Simulation summary

At the r²SCAN level, Sr6IrIn2 [P21/c, no. 14] shows a volume magnetization μ_0M of 0.030 T and a spin polarisation P(E_F) of -75 %.

At the r²SCAN level, Y5Ni2Al [I4/mcm, no. 140] shows a volume magnetization μ_0M of 0.025 T and a spin polarisation P(E_F) of 10 %.

According to r²SCAN, Eu(OH)2Cl [P21/m, no. 11] has a volume magnetization μ_0M of 0.96 T.

At the r²SCAN level, ScFe2 [Fd-3m] shows a volume magnetization μ_0M of 0.89 T and a spin polarisation P(E_F) of -30 %. In the lab, ScFe2 (P63/mmc) shows a saturation moment per atom of 0.7733 μB (powder, 4 K, magnetometry).

At the r²SCAN level, Cs3AmSb2O6 [P-3m1, no. 164] shows a volume magnetization μ_0M of 0.25 T.

At the r²SCAN+U level, Cs2Co3ScF12 [P-1, no. 2] shows a volume magnetization μ_0M of 0.16 T.

At the r²SCAN level, VWMoCr [F-43m, no. 216] shows a volume magnetization μ_0M of 0.092 T and a spin polarisation P(E_F) of 17 %.

According to r²SCAN, RuP3O9 [P21/c, no. 14] has a volume magnetization μ_0M of 0.059 T.